Simulation summary

Within GLLB-SC, Ba2HFI2 (P-4m2) is found to have a calculated direct band gap of 6.301 eV.

Within GW (G₀W₀@r2SCAN), rhombohedral boron monoselenide (R-3m) (-0.8% biaxial strain parallel to (0001)) (remark: doubtful: the cell may not be fully relaxed) is found to have a calculated direct band gap of 4.318 eV.

In experiments on MoSe2 (P63/mmc), the smallest direct gap is 1.47 eV (single crystal, optical absorption). Within optB88-vdW, 3R-molybdenum(IV) selenide (R3m) is found to have a calculated direct band gap of 1.465 eV.

When unstrained HfO2 (monoclinic, P21/c) is measured, the smallest direct gap is 5.61 eV (powder, 300 K, diffuse reflectance). Within HSE06, HfO2 (P42/nmc) (-2.4% biaxial strain in the (100) plane) is found to have a calculated direct band gap of 6.326 eV, an energy difference ΔE with respect to the unstrained lattice of 14.12 meV atom⁻¹ and an average in-plane normal stress (+ tensile, − compressive) of -8.784 GPa.

As measured, GeO2 (rutile, P42/mnm) has a band gap of 4.6 eV. orthorhombic germanium(IV) oxide (Ima2) was studied in HSE06, where its calculated direct band gap equals 5.841 eV.

Within HSE06, rhombohedral Ba3SiS4O (R3m) (constrained to the Ba3GeS4O lattice) is found to have a calculated direct band gap of 3.954 eV.

Within DD-RSH-CAM, cubic ordered In0.25Al0.75Sb (P-43m) is found to have a calculated direct band gap of 1.427 eV.

Within HSE06, rhombohedral YSc5AlN7 (R3m) (uniaxial strain ∥ [1-100]: -3%, transverse dimensions constant) is found to have a calculated direct band gap of 1.842 eV, an energy difference ΔE with respect to the unstrained lattice of 14.12 meV atom⁻¹ and a σ_uniaxial (tensile > 0) of -13.71 GPa.

In experiments on In0.5Al0.5P (zincblende random alloy, F-43m), the smallest direct gap is 2.6 eV (film, low-temperature optical absorption). Within r2SCAN, tetragonal ordered In0.5Al0.5P (P-4m2) (-1.5% biaxial strain parallel to (100)) is found to have a calculated direct band gap of 1.577 eV.

orthorhombic ordered Rb0.5Na0.5Mg0.25Zn0.75As (Fmm2) (P = 1.5 GPa) was studied in HSE06, where its calculated direct band gap equals 1.079 eV.

When unstrained WSe2 (2H, P63/mmc) is measured, the smallest direct gap is 1.73 eV. 3R-tungsten(IV) selenide (R3m) (-0.5% biaxial strain parallel to (0001)) was studied in r2SCAN+D3(BJ), where its calculated direct band gap equals 1.758 eV.

Within HSE06, wurtzite SiGe (P63mc) (+2.4% biaxial strain in the (0001) plane, other dimensions held) is found to have a calculated direct band gap of 0.736 eV.